Computed values

zinc blende GeSi (F-43m, #216), -1% [001] uniaxial strain / HSE06 / volume: 21 Å³/atom
La2RhPt3Sn4 (P-4m2), at 4 GPa / BLYP / volume: 24 Å³/atom
AlAs4Ga6N3 (Imm2, #44) / PBEsol / volume: 17 Å³/atom
InO4Ta (P1, #1) / PBEsol / volume: 12 Å³/atom [experimental value: InO4Ta (P2/c): volume = 11.98 Å³/atom (diffraction)]